Simulation summary

With r2SCAN+rVV10, we obtain for AuLaO3 (Pm-3m, No. 221) a volume of 14.0 A^3/atom. As measured, AuLaO3 (Pbcm) has a volume of 15.02 Å³/atom (diffraction). With r2SCAN+D3(BJ), we obtain for In2Al3AsSb4 (R3m) a volume of 29.9 A^3/atom. Calculations on GeO2 (I4/m, No. 87) with rigid-ion Morse (force field) yield a volume of 11.6 A^3/atom. In experiments on GeO2 (P42/mnm), the volume is 9.20 Å³/atom (diffraction). With PET-OMAD-S (machine-learned potential), we obtain for Y3Al2 (P4/mmm, No. 123) (under an applied pressure of 6 GPa) a volume of 22.2 A^3/atom. With DFT-PBEsol, we obtain for BeCdHg4Zn2Te8 (Cm) (at 2 GPa) a volume of 29.9 A^3/atom. With DFT-PBEsol, we obtain for OsBaGeO6 (P-31c, No. 163) a volume of 14.4 A^3/atom. Calculations on Sn4Ti6Zr (R-3m, No. 166) (biaxially strained by -1% in the (0001) plane) with PET-MAD-S 1.6 (machine-learned potential) yield a volume of 19.0 A^3/atom. Calculations on Mo2WS2Se4 (Cm, No. 8) (biaxially strained by -1.2% in the (001) plane) with GFN1-xTB (tight binding) (remark: doubtful: it relaxed to a cell whose proportions differ from the given one's by over 8%) yield a volume of 18.4 A^3/atom. With DFT-r2SCAN, we obtain for Ga2B3NSb4 (R3m) a volume of 19.6 A^3/atom. With vdW-DF, we obtain for NbF5 (P4/n, No. 85) (under an applied pressure of 1.5 GPa) a volume of 13.5 A^3/atom. Experiment gives NbF5 (C2/m) at ambient pressure a volume of 14.72 Å³/atom (diffraction). With CHGNet 0.3.0 (machine-learned potential), we obtain for TaB (Cmcm, No. 63) a volume of 11.4 A^3/atom. As measured, it has a volume of 11.21 Å³/atom (diffraction). With PET-MAD-S 1.6 (machine-learned potential), we obtain for AgCa2LiCl6 (R3, No. 146) (biaxially strained by +1% in the (0001) plane) a volume of 24.8 A^3/atom.